DFT results

TaW$_{2}$Mo$_{4}$ (space group No. 8) / EAM (force field) (remark: without LO-TO splitting) / highest optical phonon frequency at Γ 253 cm⁻¹
KTlCdSnTe$_{4}$ (space group No. 23) / MACE-MPA-0 (machine-learned potential) (remark: without LO-TO splitting) / highest optical phonon frequency at Γ 167 cm⁻¹
BaAlSiF (space group No. 129) / SevenNet-l3i5 (machine-learned potential) (remark: without LO-TO splitting) / highest optical phonon frequency at Γ 309 cm⁻¹
Ca$_{3}$PtGa$_{3}$Sn$_{2}$ (space group No. 189) / PET-MAD-S 1.6 (machine-learned potential) (remark: without LO-TO splitting) / highest optical phonon frequency at Γ 215 cm⁻¹
α-Li$_{2}$IrO$_{3}$ / PBEsol (remark: without LO-TO splitting) / highest optical phonon frequency at Γ 673 cm⁻¹; vs experiment: highest zone-centre phonon 640 cm⁻¹ (powder, micro-Raman)
Mg2Rh3Ge2 (space group R-3m) / PET-MAD-S 1.6 (machine-learned potential) (remark: without LO-TO splitting) / highest optical phonon frequency at Γ 313 cm⁻¹
Pd4Cu5 (space group I4/mmm) / MACE-MPA-0 (machine-learned potential) (remark: without LO-TO splitting) / highest optical phonon frequency at Γ 209 cm⁻¹
La2ScTe2S2 (space group I4/mmm) / PBEsol (remark: without LO-TO splitting) / highest optical phonon frequency at Γ 483 cm⁻¹
YSc4 (space group I4/m) / PBEsol (remark: without LO-TO splitting) / highest optical phonon frequency at Γ 188 cm⁻¹
TiCu2Al4 (space group R3m) / PBEsol (remark: without LO-TO splitting) / highest optical phonon frequency at Γ 337 cm⁻¹
Na2PdH6 (space group Fm-3m) / PET-OMat-S (machine-learned potential) (remark: without LO-TO splitting) / highest optical phonon frequency at Γ 1947 cm⁻¹
Sr2LaF8 (space group Immm) / PET-MAD-S 1.6 (machine-learned potential) (remark: without LO-TO splitting) / highest optical phonon frequency at Γ 414 cm⁻¹
MgZr$_{2}$Sn (space group No. 139) / PBEsol (remark: without LO-TO splitting) / highest optical phonon frequency at Γ 281 cm⁻¹
Sc$_{4}$ZrAg$_{5}$ (space group No. 123) / PET-OMat-S (machine-learned potential) (remark: without LO-TO splitting) / highest optical phonon frequency at Γ 197 cm⁻¹
Si$_{2}$CSn (space group No. 42) / PBEsol (remark: without LO-TO splitting) / highest optical phonon frequency at Γ 686 cm⁻¹
SrSiAs2 (space group I-42d) / PBEsol (remark: without LO-TO splitting) / highest optical phonon frequency at Γ 401 cm⁻¹